First-principles data

Task: estimate the SevenNet-0 (machine-learned potential) result for CdZnGeO4 (No. 74).
Answer: G_Hill 49.17 GPa and aggregate Young's modulus Y (VRH) 131.2 GPa

Task: estimate the PET-MAD-S 1.6 (machine-learned potential) result for rhombohedral elemental antimony (+0.5% biaxial strain in the (0001) plane).
Answer: strain energy 0.361 meV/atom and mean in-plane normal stress in the tension-positive convention 0.377 GPa

Q: What does DFT-PBEsol give for a 2D sheet of CrBr3 (chromic bromide)?
A: The max. atomic spin moment ms is 2.850 μB.

Task: estimate the SevenNet-l3i5+D3(BJ) (machine-learned potential) result for Al2SbPO8 (No. 16) (remark: without LO-TO splitting).
Answer: highest-frequency Γ mode without LO–TO splitting 1041 cm^-1

Q: What does DFT-PBEsol give for Fe4GeSi3 (No. 146) (+2% biaxial strain in the (0001) plane)?
A: The strain energy is 12.10 meV/atom and the mean in-plane normal stress in the tension-positive convention is 8.512 GPa.

Q: What does DFT-PBE give for Pt4PbBi2Sb (No. 25)?
A: The average DOS within approximately ±0.2 eV of the Fermi level is 0.453 states/eV per atom.

Task: estimate the SCAN result for ScP2S4I (No. 123) (at 3 GPa).
Answer: average DOS within approximately ±0.2 eV of the Fermi level 0.248 states/eV per atom

Task: estimate the DFT (LDA) result for Ti4ZnSnN2 (No. 187) (+1% biaxial strain in the (0001) plane, other dimensions held).
Answer: average DOS within approximately ±0.2 eV of the Fermi level 0.583 states/eV per atom, strain energy 2.494 meV/atom and mean in-plane normal stress in the tension-positive convention 3.554 GPa

Task: estimate the revPBE+D3 result for LiAuCl2 (No. 166) (at 9 GPa).
Answer: atomic volume 16.5 A^3/atom

Q: What does CHGNet 0.3.0 (machine-learned potential) give for NbWO5 (No. 38)?
A: The atomic volume is 14.3 A^3/atom.

Q: What does r2SCAN+rVV10 give for CuGe2ZrO5 (No. 156)?
A: The average DOS within approximately ±0.2 eV of the Fermi level is 0.189 states/eV per atom.

Q: What does DFT-PBEsol give for Ti4HgPbC2 (No. 187) (+1% biaxial strain in the (11-20) plane)?
A: The average DOS within approximately ±0.2 eV of the Fermi level is 0.416 states/eV per atom, the strain energy is 2.676 meV/atom and the mean in-plane normal stress in the tension-positive convention is 2.855 GPa.

When WP2 (C2/m) is measured, the volume is 14.60 Å³/atom (diffraction).
Task: estimate the DFT-PBEsol result for WP2 (tungsten diphosphide) (No. 12).
Answer: atomic volume 14.4 A^3/atom

Q: What does DFT (r2SCAN) give for CrSi2-type tantalum digermanide (-3% biaxial strain in the (10-10) plane)?
A: The average DOS within approximately ±0.2 eV of the Fermi level is 0.323 states/eV per atom, the strain energy is 40.02 meV/atom and the mean in-plane normal stress in the tension-positive convention is -13.79 GPa.

Q: What does DFT (r2SCAN) give for a 2D sheet of GeSSe?
A: The theoretical energy gap is 0.25 eV.

Task: estimate the optB88-vdW result for Sr2TiRuO6 (No. 87) (remark: doubtful: it includes the strain energy of another functional's geometry).
Answer: E_f -2.94 eV atom⁻¹

Q: What does DFT (LDA) give for Sn4S5Se3 (Cm) (Cm order with 33% unlike pairs) (remark: doubtful: it includes the strain energy of another functional's geometry)?
A: The E_f is -0.44 eV atom⁻¹.

Task: estimate the r2SCAN+rVV10 result for Ti3VSi4 (No. 6).
Answer: average DOS within approximately ±0.2 eV of the Fermi level 0.501 states/eV per atom

As measured, unstrained BaNbO3 (Pm-3m) has a volume of 13.18 Å³/atom (diffraction).
Task: estimate the MACE-MPA-0 (machine-learned potential) result for cubic perovskite BaNbO3 (No. 221) (-3% biaxial strain in the (001) plane).
Answer: atomic volume 13.7 A^3/atom

Q: What does DFT-PBEsol give for CrZn3As2Cl2 (No. 35)?
A: The magnetic moment is 0.50 μB per atom.

Task: estimate the DFT-PBEsol result for a 2D sheet of In2SeS (+1.2% biaxial strain in its plane).
Answer: lowest zone-center optical phonon frequency (negative if imaginary) 39.57 cm^-1

Task: estimate the SCAN result for CSi3 (No. 156).
Answer: average DOS within approximately ±0.2 eV of the Fermi level 0.185 states/eV per atom and Fermi velocity averaged over the Fermi surface 5.070 10⁵ m/s

Q: What does PET-MAD-S 1.6 (machine-learned potential) give for SiSn (No. 186) (started as P63mc (form 2))?
A: The E_f is 0.17 eV atom⁻¹.

Q: What does DFT-PBEsol give for Li2FeO2 (P-3m1) (on the lattice of Li2MnO2)?
A: The average DOS within approximately ±0.2 eV of the Fermi level is 0.378 states/eV per atom, the electron spin polarization in an energy window around EF is -100 % and the max. atomic spin moment ms is 3.544 μB.